Calculations on lithium gallium oxide [Pna2$_{1}$, orthorhombic] with r2SCANh yield an a-axis lattice constant of 5.383 Å, a lattice constant b of 6.334 Å and a lattice parameter c of 4.992 Å. Experimentally, it has a = 5.406, b = 6.38, c = 5.013 Å (beta, orthorhombic, Pna2_1 setting, X-ray powder diffraction, on the paper's own axes). With B3LYP, we obtain for scheelite-type barium molybdate a calculated E$_{g}$ of 5.93 eV. In the lab, it shows an optical gap of 4.5 eV (scheelite, powder, ball-milled 5 h at 500 rpm, crystallite size 24 nm, UV-Vis absorption). Calculations on MnGeAs2 [I-42d] with B3LYP yield an a-axis lattice constant of 5.933 Å and a lattice parameter c of 11.341 Å. With optB86b-vdW, we obtain for Magnéli phase V$_{5}$O$_{9}$ a ΔH$_{f}$ of -2.54 eV atom⁻¹. In the lab, it shows a formation enthalpy of -3393 kJ/mol (powder, 298.15 K, combustion calorimetry). With r2SCAN+D3, we obtain for SbAs [R3m] a ΔH$_{f}$ of -0.01 eV atom⁻¹. Calculations on Ag$_{5}$SbS$_{4}$ [Cmc2$_{1}$, orthorhombic] (geometry optimized with r2SCAN) with HSE06 yield a calculated E$_{g}$ of 1.56 eV. In experiments on Ag5SbS4 (Cmc21), the band gap is 1.62 eV (stephanite, powder, diffuse reflectance spectroscopy). Calculations on skutterudite Fe$_{4}$CeP$_{12}$ with revPBE+D3 yield a site-resolved spin magnetic moment of Ce of 0.00 Bohr magnetons. Calculations on C15 Ni$_{2}$Sc with LDA yield a net spin moment of 0.00 μB/atom. Calculations on AgPdI3O9 [P-1] with HSE06 (remark: it relaxed far from the starting structure) yield a calculated minimum vertical gap between the valence and conduction bands of 3.50 eV. Calculations on Pb$_{5}$S$_{2}$I$_{6}$ [C2/m, monoclinic] (structure from r2SCAN with the rVV10 vdW correction) with DD-RSH-CAM with spin-orbit coupling yield a calculated E$_{g}$ of 2.26 eV. In experiments on it, the optical gap is 2.0 eV (single crystal, 298 K, approximate value, reflectance). With PBE+D3, we obtain for 1T-vanadium diselenide a B$_{0}$ of 46 GPa. When it is measured, the bulk modulus is 46.5 GPa (1T trigonal, 300 K, high-pressure powder x-ray diffraction). Calculations on In$_{2}$SrAs$_{2}$ [P6$_{3}$/mmc, hexagonal] with PBE yield a mean atomic volume of 29.4 A^3/atom. Calculations on Sr$_{2}$V$_{3}$O$_{18}$Se$_{5}$ [Pnma, orthorhombic] (structure optimized with r2SCAN+U) with LC-ωPBE yield a calculated E$_{g}$ of 9.87 eV. Calculations on CaTe$_{2}$O$_{5}$ [P2$_{1}$/c, monoclinic] with PBE+D3 yield a mean atomic volume of 16.8 A^3/atom. When it is measured, the volume is 16.87 Å³/atom (293 K, diffraction). With r2SCAN+rVV10, we obtain for rock salt barium selenide a TO phonon wavenumber at the Brillouin zone centre of 111 cm^-1. Experiment gives BaSe (Fm-3m) a zone-centre TO phonon of 100 cm⁻¹. Calculations on 2H-SnS2 [P-3m1] with PBE+D3 yield a ΔH$_{f}$ of -0.45 eV atom⁻¹. Measurements on SnS2 (P-3m1) find a formation enthalpy of -153.6 kJ/mol, or -0.5307 eV/atom (298 K). With r2SCAN+rVV10, we obtain for yttrium disilicide [P6/mmm, hexagonal] an atomization energy per atom of 5.24 eV atom⁻¹. Calculations on wulfenite (PbMoO4) [I41/a] with optB88-vdW yield a ΔH$_{f}$ of -2.04 eV atom⁻¹. In experiments on it, the formation enthalpy is -1051.9 kJ/mol, or -1.817 eV/atom (wulfenite, 298.15 K). Calculations on cesium tin triiodide [Pnma, orthorhombic] with HSE06+D3 (remark: it relaxed far from the starting structure) yield a ΔH$_{f}$ of -1.04 eV atom⁻¹. Calculations on LuFe2O4 [R-3m] with B3LYP yield a calculated minimum vertical gap between the valence and conduction bands of 1.62 eV. As measured, it has an optical gap of 0.5 eV (roughly, the onset of charge transfer from Fe²⁺ to Fe³⁺, at an unstated temperature, from optical transmittance, on a single crystal). Calculations on SmCsGeSe$_{4}$ [P2$_{1}$2$_{1}$2$_{1}$, orthorhombic] with r2SCAN-L yield an a-axis lattice constant of 6.796 Å, a lattice constant b of 7.137 Å and a lattice parameter c of 18.475 Å. Measurements on it find a = 6.707, b = 7.067, c = 18.334 Å (298 K, diffraction, on the paper's own axes). With HSE06+D3, we obtain for cesium thiocyanate [Pnma, orthorhombic] an elastic stiffness constant C$_{33}$ of 31.0 GPa, an elastic stiffness constant C$_{44}$ of 1.8 GPa and an elastic stiffness constant C$_{66}$ of 3.1 GPa. Calculations on cubic rubidium hexabromostannate with HSE06+D3 yield a calculated E$_{g}$ of 2.29 eV. Calculations on antimony(III) oxide [Fd$\bar{3}$m, cubic] with PBE+D3 yield a calculated E$_{g}$ of 3.06 eV. Measurements on it find a band gap of 4.2 eV (senarmontite).